DFT results

With r2SCAN meta-GGA, we obtain for Hf2TiVO8 (space group Cm, monoclinic) (ε_biax = -2% in the (100) plane) a mean atomic volume of 13 Å³ per atom.

With Stillinger-Weber (force field), we obtain for HgCd7S6Te2 (space group P3m1, trigonal) ((0001) plane strained biaxially by +2%, remaining dimensions unchanged) an E_strain of 8.615 meV per atom and an average in-plane normal stress (+ tensile, − compressive) of 2.455 GPa.

With PET-MAD-S 1.6+D3(BJ) (machine-learned potential), we obtain for GaSb-I a bulk modulus of 51 GPa. Measurements on it find a bulk modulus of 56.4 GPa (at 298 K, from ultrasonic wave velocities).

With rev-vdW-DF2, we obtain for B6N5P (space group Cm) an average DOS within approximately ±0.4 eV of the Fermi level of 0.107 states/eV per atom.

Calculations on NaLiIr2O4 (space group P2/m, monoclinic) with HSE06@PBE yield a calculated E_g^dir of 3.027 eV.

With DFT (PBE), we obtain for CaS (space group P6_3/mmc, hexagonal) a density of 2.118 g/cc, an average nearest-neighbor distance ⟨d_NN⟩ of 2.776 Å, a lattice parameter a of 4.809 Å, a length of lattice vector c of 5.648 Å and a shortest Ca–X distance (X any atom) of 2.776 Å. As measured, CaS (cubic, Fm-3m) has a density of 2.6 g/cm³.

With r2SCAN meta-GGA, we obtain for TaNbC2 (space group Pm, monoclinic) an average distance from the C site to its 5 nearest neighbors of 2.203 Å.

With LAK, we obtain for SnGe (space group Pmma) (+1.6% uniaxial strain along [100]) a mean atomic volume of 31 Å³ per atom.

Calculations on Os2BSb (space group P2_1, monoclinic) (in the Fe2BSb lattice) with RPBE yield an average DOS within approximately ±0.2 eV of the Fermi level of 0.655 states/eV per atom.

Calculations on a freestanding sheet of Sn2CO2 with HSE06@PBE yield an E_vac − E_CBM of 5.8 eV.

With DFT-LDA, we obtain for BaLa2HfO6 (space group P21/c) a density of 7.339 g/cc, an average nearest-neighbor distance ⟨d_NN⟩ of 2.164 Å, a lattice parameter a of 5.788 Å, a b-axis length of 6.288 Å, a length of lattice vector c of 10.28 Å and a β (conventional cell) of 123.5 °.

Calculations on Th2BiN2 (space group I4/mmm, tetragonal) with r2SCAN meta-GGA yield an average DOS within approximately ±0.2 eV of the Fermi level of 0.160 states/eV per atom.